formula  space group  system  method  remark  result  experiment
CrF3  R-3c  -  PBEsol  -  lattice constant a 4.909 Å; lattice constant c 13.22 Å; density 3.936 g/cm³; mean distance to the nearest neighbour 1.908 Å  a = 4.98, c = 13.22 Å (trigonal), density 3.8 g/cm³ (288 to 298 K)
wurtzite tin carbide  -  -  PBE  -  volume 16.4 Å³ per atom  -
CsLiTa2O6  P4/mmm  -  TPSS  doubtful: it includes the strain energy of another functional's geometry  energy of formation -2.46 eV per atom  -
zinc germanium nitride  P21/c, No. 14  -  SevenNet-0 (machine-learned potential)  -  energy of formation -0.17 eV per atom  -
Ga2Al2SbAs3  Fmm2  +3.6% shear strain between [001] and [010]  HSE06@PBE  -  calculated band gap 1.09 eV  -
Fe3CoPt4Ag4  Pmm2, No. 25  -  PBE  -  density of states within about 0.4 eV of the Fermi level 0.891 states/eV per atom; spin polarisation near the Fermi level -62.79 %; largest spin moment on one atom 3.201 μB  -
antifluorite lithium sulphide  Fm-3m, No. 225  (001) biaxial strain, ε = +2%  WC  -  energy relative to the unstrained cell 3.520 meV/atom; mean in-plane stress, positive in tension 1.761 GPa  -
Hf4Co7Ge6  Im-3m, No. 229  strained +4.5% in shear between [110] and [001]  TPSS  -  density of states within about 0.4 eV of the Fermi level 0.462 states/eV per atom; energy relative to the unstrained cell 11.64 meV/atom; shear stress 5.982 GPa  -
FeCoB2  P21/m, No. 11  (001) biaxial strain, ε = -1.6%  PBE  -  volume 7.7 Å³ per atom  -
BaSnZr2O6  Pmm2  -3.6% biaxial strain in the (010) plane  PBE  -  lattice constant a 4.048 Å; lattice constant b 8.644 Å; lattice constant c 4.124 Å; density 6.152 g/cm³; mean distance to the nearest neighbour 2.157 Å; shortest distance from Sn to its first shell of neighbours 2.363 Å  -
Ni2Si  Pnma  +1% uniaxial strain along [100]  PET-OMat-S (machine-learned potential)  -  energy relative to the unstrained cell 0.387 meV/atom; uniaxial stress, positive in tension 1.125 GPa  -
Pr3InN  Pm-3m, No. 221  -  PBEsol  -  lattice constant a 4.851 Å; density 8.022 g/cm³; mean distance to the nearest neighbour 2.627 Å  a = 5.01 Å (diffraction)